{"formula": "Si2C3", "sg": "No. 160", "xc": "r2SCAN meta-GGA", "remark": "doubtful", "density of states within about 0.2 eV of the Fermi level [states/eV per atom]": 0.136}
{"formula": "InLaTe3", "sg": "No. 156", "xc": "GW (G0W0@PBE)", "computed smallest direct gap [eV]": 0.996}
{"formula": "NiMo", "sg": "No. 123", "xc": "PET-OMat-S (machine-learned potential)", "shear modulus (Hill average) [GPa]": 89.38, "Young's modulus (Hill average) [GPa]": 237.3, "elastic constant C11 [GPa]": 403.1, "elastic constant C12 [GPa]": 102.2, "elastic constant C13 [GPa]": 194.8, "elastic constant C33 [GPa]": 275.1}
{"formula": "ordered Sn0.2Si0.8C", "sg": "No. 156", "xc": "DFT (PBE)", "static dielectric constant": 11.2}
{"formula": "tantalum pentoxide", "sg": "No. 65", "case": "+2.4% biaxial strain in (010), no Poisson relaxation", "xc": "DFT (PBEsol)", "mean distance to the nearest neighbour [Å]": 1.966, "shortest distance from O to its first shell of neighbours [Å]": 1.917, "longest distance from O to its first shell of neighbours [Å]": 2.190}
{"formula": "WMo2N3", "sg": "P63/mmc", "case": "at 7.5 GPa", "xc": "LAK", "density of states within about 0.4 eV of the Fermi level [states/eV per atom]": 0.434}
{"formula": "AlB2-type holmium diboride", "xc": "r2SCAN meta-GGA", "computed band gap [eV]": 0.00}
{"formula": "Ti2SSe2Te", "sg": "No. 156", "case": "ε_biax = -3% in the (0001) plane", "xc": "DFT-LDA", "density of states within about 0.2 eV of the Fermi level [states/eV per atom]": 0.615}
{"formula": "tetratantalum hafnium pentacarbide", "sg": "No. 166", "xc": "PET-OMAD-S (machine-learned potential)", "bulk modulus [GPa]": 291}
{"formula": "AgNbWO6", "sg": "R3", "xc": "DFT (PBE)", "density [g/cm³]": 6.611, "mean distance to the nearest neighbour [Å]": 1.929, "lattice constant a [Å]": 5.521, "lattice constant c [Å]": 13.72, "mean distance from the Ag site to its 6 nearest neighbours [Å]": 2.577}
{"formula": "AlNi4Si3", "sg": "No. 26", "xc": "DFT (PBE)", "net magnetic moment [μB/atom]": 0.00}
{"formula": "24R-SiC", "sg": "R3m", "case": "+4.5% shear strain between [1-100] and [0001]", "xc": "DFT (PBE)", "energy relative to the unstrained cell [meV/atom]": 10.62, "shear stress [GPa]": 7.159}
{"formula": "SnTiPb2O6", "sg": "No. 123", "xc": "DFT (PBEsol)", "volume [Å³/atom]": 12.8}
{"formula": "MgSnO2", "sg": "No. 6", "case": "at 16 gigapascals", "xc": "SCAN", "computed smallest direct gap [eV]": 0.915}
{"formula": "Cd3Mg3SeTe5", "sg": "No. 156", "case": "sheared by +4.5% between the [11-20] and [1-100] axes", "xc": "PET-OMat-S (machine-learned potential)", "energy relative to the unstrained cell [meV/atom]": 2.711, "shear stress [GPa]": 0.564}
{"formula": "YScN2", "sg": "P4/mmm", "xc": "DFT (PBE)", "volume [Å³/atom]": 13.2}
{"formula": "RuO2", "sg": "P42/mnm", "xc": "DFT (PBEsol)", "density of states within about 0.2 eV of the Fermi level [states/eV per atom]": 0.564, "shear modulus (Hill average) [GPa]": 97.63, "Young's modulus (Hill average) [GPa]": 262.9, "elastic constant C11 [GPa]": 314.8, "elastic constant C12 [GPa]": 270.4, "elastic constant C13 [GPa]": 216.7}
{"formula": "GaMn3", "sg": "No. 225", "case": "fixed Mn3Si cell", "xc": "DFT (PBEsol)", "density of states within about 0.2 eV of the Fermi level [states/eV per atom]": 1.369, "mean Fermi velocity [10⁵ m/s]": 1.649, "spin polarisation near the Fermi level [%]": 34.96, "largest spin moment on one atom [μB]": 1.078, "experiment": "unstrained GaMn3 (I4/mmm): ordered moment 2 μB (powder, for Mn, neutron diffraction)"}
{"formula": "NiFe2", "sg": "No. 65", "xc": "DFT (PBE)", "net magnetic moment [μB/atom]": 1.91}
{"formula": "FeMnCs2S4", "sg": "No. 44", "case": "ε_biax = -2% in the (001) plane", "xc": "DFT (PBE)", "remark": "not the ground state", "volume [Å³/atom]": 28.8}
{"formula": "Al2Co", "sg": "No. 65", "xc": "PW91", "density of states within about 0.2 eV of the Fermi level [states/eV per atom]": 0.422}
{"formula": "SnCuO2", "sg": "No. 99", "case": "ε_biax = -0.5% in the (001) plane", "xc": "rev-vdW-DF2", "remark": "doubtful", "density of states within about 0.2 eV of the Fermi level [states/eV per atom]": 0.325, "mean Fermi velocity [10⁵ m/s]": 4.005}
{"formula": "bismuth oxyselenide", "sg": "No. 139", "case": "+1.5% uniaxial strain parallel to [001]", "xc": "GW (G0W0@PBE)", "computed band gap [eV]": 1.14}
{"formula": "ordered Si0.125Ge0.875", "sg": "No. 215", "xc": "GFN1-xTB (tight binding)", "lowest optical phonon at the zone centre (negative if imaginary) [cm⁻¹]": 60.91}
{"formula": "V2NbTa5C8", "sg": "No. 10", "xc": "PET-MAD-S 1.6 (machine-learned potential)", "volume [Å³/atom]": 10.6}
{"formula": "CoSe", "sg": "Cmcm", "case": "-2% biaxial strain in the (001) plane", "xc": "DFT (PBE)", "longest distance from Se to its first shell of neighbours [Å]": 2.438, "strain normal to the (001) plane [%]": 1.073}
{"formula": "AgCu3In2", "sg": "Amm2", "case": "+1.2% biaxial strain in the (001) plane", "xc": "PW91", "density of states within about 0.2 eV of the Fermi level [states/eV per atom]": 0.256}
{"formula": "NbTaAl2O8", "sg": "No. 8", "case": "ε_biax = +1.2% in the (010) plane", "xc": "HSE06@PBE", "computed band gap [eV]": 5.70}
{"formula": "AlGaMgO4", "sg": "No. 74", "case": "ε_biax = -2% in the (001) plane", "xc": "DFT (PBE)", "longest distance from Al to its first shell of neighbours [Å]": 1.954, "strain normal to the (001) plane [%]": 2.271}
{"formula": "VHfSi2", "sg": "No. 31", "xc": "rSCAN", "remark": "doubtful: it includes the strain energy of another functional's geometry", "formation energy [eV/atom]": -0.60}
{"formula": "VTiW2S8", "sg": "No. 35", "xc": "PET-OMAD-S (machine-learned potential)", "lowest optical phonon at the zone centre (negative if imaginary) [cm⁻¹]": 64.14}
{"formula": "In2BaTe4", "case": "nanosheet, fixed BaBi2Te4 cell", "xc": "DFT (PBEsol)", "hole mass (harmonic mean over directions) [m_e]": 0.337}